DFT results

PBEsol+SOC run on ordered Sn₀.₂₅Ge₀.₇₅ (P3m1) finished: volume = 26 A^3/atom
PET-OMat-S (machine-learned potential) run on 21R-silicon carbide (R3m), uniaxial strain ε = +0.75% along [0001] finished: volume = 11 A^3/atom; vs experimental value: unstrained SiC (P3m1): volume 10.34 Å³/atom (diffraction)
GGA-PBE run on ordered LiTa₀.₅Nb₀.₅O₃ (C2) finished: volume = 13 A^3/atom
r2SCAN+D3(BJ) run on ordered Sn₀.₃₇₅Ge₀.₆₂₅ (Pm), under 2 GPa pressure finished: volume = 26 A^3/atom
SevenNet-l3i5 (machine-learned potential) run on MnB₂ (manganese diboride) (P6/mmm) (remark: not the ground state) finished: volume = 7 A^3/atom; vs experimental value: volume 7.93 Å³/atom (diffraction)
GGA-PBE run on alpha-Zn3P2 (P42/nmc), -1% uniaxial strain along [110] finished: volume = 19 A^3/atom; vs experimental value: unstrained Zn3P2 (P42/nmc): volume 18.59 Å³/atom (diffraction)
CHGNet 0.3.0 (machine-learned potential) run on Fe (iron) (Fm3̄m) finished: volume = 11 A^3/atom; vs experimental value: volume 11.58 Å³/atom (diffraction)
SevenNet-0 (machine-learned potential) run on AgCuAl₂ (Cm) finished: volume = 15 A^3/atom
GFN1-xTB (tight binding) run on ZrSi₂N₄ (R3m), biaxially strained by +3.6% in the (0001) plane finished: volume = 11 A^3/atom
PBE+D3(BJ) run on WSe₃ (tungsten triselenide) (P4̄2₁m), biaxially strained by -0.8% in the (001) plane finished: volume = 33 A^3/atom
GGA-PBE run on Al₄Ga₃BN₈ (Pm) finished: volume = 10 A^3/atom
GGA-PBE run on TaRu₂Ag (Fm3̄m) finished: volume = 16 A^3/atom
GGA-PBEsol run on VW (Cmmm) finished: volume = 14 A^3/atom
PET-MAD-S 1.6 (machine-learned potential) run on TiGe₂O₆ (C2), uniaxial strain ε = +3% along [001] finished: volume = 15 A^3/atom
GGA-PBEsol run on ordered Cd₀.₂₅Zn₀.₇₅Se (P4̄3m), biaxially strained by +0.8% in the (001) plane finished: volume = 24 A^3/atom
MACE-MPA-0 (machine-learned potential) run on Ba2HgB2O6 (R-3m), at 5 GPa finished: volume = 14 A^3/atom
MACE-MPA-0+D3(BJ) (machine-learned potential) run on ordered Ge₀.₅Si₀.₅O₂ (P3̄m1), under 6 GPa pressure finished: volume = 18 A^3/atom
SevenNet-l3i5 (machine-learned potential) run on RbCl (Pm-3m), +1.2% uniaxial strain along [110] finished: volume = 32 A^3/atom; vs experimental value: unstrained RbCl (Fm-3m): volume 35.63 Å³/atom (diffraction)
GGA-PBEsol run on BaPtSi₃ (I4mm), uniaxial strain ε = -1.5% along [001] finished: volume = 19 A^3/atom
GGA-PBE run on MnP-type palladium monosilicide, biaxially strained by -0.75% in the (001) plane finished: volume = 15 A^3/atom; vs experimental value: unstrained PdSi (Pnma): volume 14.65 Å³/atom (diffraction)
rigid-ion Morse (force field) run on Ba₂TiSnO₆ (P4/mmm), biaxially strained by +1% in the (110) plane finished: volume = 14 A^3/atom
GGA-PBE run on TiTaCAl (R3m) finished: volume = 14 A^3/atom
LDA run on delta-MoN (P63mc) finished: volume = 10 A^3/atom; vs experimental value: volume 10.01 Å³/atom (diffraction)
optB88-vdW run on TaSSe (P3m1) finished: volume = 21 A^3/atom